Q: What does MACE-MPA-0 (machine-learned potential) give for antiperovskite Ba<sub>3</sub>SnO (+3% strain along the [001] axis, no transverse cell relaxation) (remark: without LO-TO splitting)?
A: The highest zone-center phonon is 133 cm⁻¹.

Q: What does GGA-PBEsol give for PdAu<sub>3</sub>Ga<sub>6</sub> (P3m1)?
A: The volume is 18.2 Å³ per atom.

Q: What does rVV10 give for C<sub>8</sub>H<sub>8</sub>N<sub>4</sub>O<sub>2</sub> (P2<sub>1</sub>/c)?
A: The volume is 8.8 Å³ per atom.
As measured, it has a volume of 8.95 Å³/atom (100 K, diffraction).

Task: estimate the PBEsol+DMFT result for Ca2WTiO6 (C2/m).
Answer: largest lasting moment of a d shell in the paramagnet 0.134 μB, largest instantaneous moment of a d shell 1.302 μB and mass enhancement of the quasiparticles 1.075